| Crystal | Space group | System | Theory | Remark | Result | experiment |
|---|---|---|---|---|---|---|
| CdHgTe2 | P-4m2, No. 115 | - | PBE | - | volume 37 Å3/atom | - |
| Ga3AlN4 | P-43m, No. 215 | - | PBEsol | - | volume 11 Å3/atom | - |
| TaNbN2 | Pmma, No. 51 | +1% uniaxial strain along [010] | r2SCAN | - | average DOS within approximately ±0.2 eV of the Fermi level 0.163 states/eV per atom; strain energy per atom 1.695 meV per atom; uniaxial stress (+ tensile, − compressive) 5.185 GPa | - |
| HfZrN2 | C2/m | +3.6% shear strain between [100] and [010] | PBEsol | - | average DOS within approximately ±0.2 eV of the Fermi level 0.248 states/eV per atom; strain energy per atom 6.772 meV per atom; stress in shear 5.222 GPa | - |
| CsMnI3 | P63/mmc | +2% biaxial strain in the (0001) plane | r2SCAN | - | volume 43 Å3/atom | unstrained CsMnI3 (P63/mmc): volume = 40.42 Å³/atom (diffraction) |
| Ga2Ni2Sn | P4/mbm, No. 127 | - | SevenNet-0 (machine-learned potential) | without LO-TO splitting | highest Γ-point phonon frequency 231 cm-1 | - |
| SnSi3C4 | Amm2, No. 38 | +1.5% uniaxial strain along [001] | GFN1-xTB (tight binding) | - | computed energy gap 1.6 eV | - |
| In6Al2P7As | P3m1 | - | r2SCAN | - | average electron effective mass 0.11 m₀ | - |
| In2PbHfO4 | P-3m1, No. 164 | - | RPBE | doubtful: it includes the strain energy of another functional's geometry | E_form -1.5 eV atom⁻¹ | - |
| hafnium silicate (HfSiO4) | P4/mmm, No. 123 | on the lattice of HfVO4 | r2SCAN | - | average distance from each atom to its closest neighbor 2.090 Å; mean distance d_avg of the 8 nearest atoms from the Si site 2.076 Å | - |
| periclase (magnesium oxide) | - | +2.4% biaxial strain in the (001) plane, other dimensions held | HSE06@PBE | - | computed smallest direct gap 5.999 eV | unstrained MgO (Fm-3m): band gap = 7.77 eV |
| K2NaAlF6 | Fm-3m | -2.25% biaxial strain in the (111) plane, other dimensions held | PET-MAD-S 1.6 (machine-learned potential) | - | strain energy per atom 5.767 meV per atom; mean in-plane stress (negative in compression) -3.283 GPa | - |
| vanadium(V) oxide (V2O5) | - | two-dimensional crystal, -1.2% uniaxial strain along a shortest lattice vector | PBE | - | strain energy per atom 0.764 meV per atom; in-plane uniaxial stress (+ tensile, − compressive) -0.641 N/m | - |
| C11b niobium disilicide | - | - | PBEsol | doubtful: it includes the strain energy of another functional's geometry | E_form -0.6 eV atom⁻¹ | NbSi2 (P6222): formation enthalpy = -32.1 kcal/mol (298 K) |
| InSc3O6 | Cm, No. 8 | - | PBEsol | - | E_form -3.1 eV atom⁻¹ | - |
| InSbTe3 | - | two-dimensional crystal, +0.8% biaxial strain in its plane | PBE | doubtful | electron affinity (EA) 4.9 eV | - |